When CdSiP2 [I-42d] is calculated with LAK, the calculated least direct gap is 2.00 eV. In the lab, CdSiP2 (I-42d) shows a smallest direct gap of 2.71 eV (300 K, reflectance spectra).
We ran PBE0 on Ca$_{10}$Ge$_{16}$B$_{6}$O$_{51}$ [No. 32] (using the r²SCAN-relaxed structure) and found that its calculated least direct gap is 5.76 eV.
When spinel Sn3N4 [Fd-3m] (on the r2SCAN structure) is calculated with HSE06 with spin-orbit coupling, the calculated least direct gap is 1.64 eV. In the lab, Sn3N4 (Fd-3m) shows a band gap of 1.6 eV (powder, soft X-ray absorption and emission spectroscopy).
We ran r²SCANh on La10OSe14 [I41/acd] (on the r2SCAN+rVV10 structure) and found that its calculated least direct gap is 2.45 eV.
When magnesium metasilicate ilmenite is calculated with HSEsol, the calculated least direct gap is 8.43 eV. When MgSiO3 (enstatite, Pbca) is measured, the band gap is 8.8 eV (300 K, normal-incidence specular reflectance).
We ran PBE0 on green phase BaTm$_{2}$CuO$_{5}$ (remark: 4f levels left out) and found that its calculated least direct gap is 4.56 eV.
When CeRu4P12 [Im-3] (on the r2SCAN structure) is calculated with PBE0, the calculated least direct gap is 0.85 eV. When it is measured, the optical gap is 0.2 eV (filled skutterudite, optical).
When Tl2BiP2S7 [C2/c] (on the r2SCAN+rVV10 structure) is calculated with HSE06 with spin-orbit coupling, the calculated least direct gap is 2.35 eV.